DFT results

We ran r2SCAN meta-GGA on the (110) surface plane of Cs2RuCl6 (cesium hexachlororuthenate(IV)) in #225 (film 7.2 angstroms in thickness) and found that its ionization potential is 5.93 eV.

When a neutral Y interstitial in YHfNi in P4/nmm (24-atom cell, from the pure elements) is calculated with DFT (PBEsol), the formation energy is 2.15 eV.

When tetragonal LuFe$_{4}$Al$_{8}$ in I4/mmm is calculated with vdW-DF-C09, the density of states within about 0.4 eV of the Fermi level is 0.594 states/eV per atom, the spin polarisation near the Fermi level is -25.67 % and the largest spin moment on one atom is 1.412 μB. In the lab, LuFe4Al8 (I4/mmm) shows an ordered moment of 1.3 μB (for Fe).

We ran DD-RSH-CAM on substitutional Cu on the Si site (Cu$_{Si}$) (site 1 of 3) in 6H-silicon carbide in P6$_{3}$mc (site fraction 1/24) (remark: doubtful) and found that its calculated widest gap near the Fermi level is 1.339 eV, its net spin moment of the cell is 0.500 μB and its largest spin moment on one atom is 0.150 μB. Experiment gives undoped SiC (6H, P63mc) a band gap of 3.05 eV (approximate).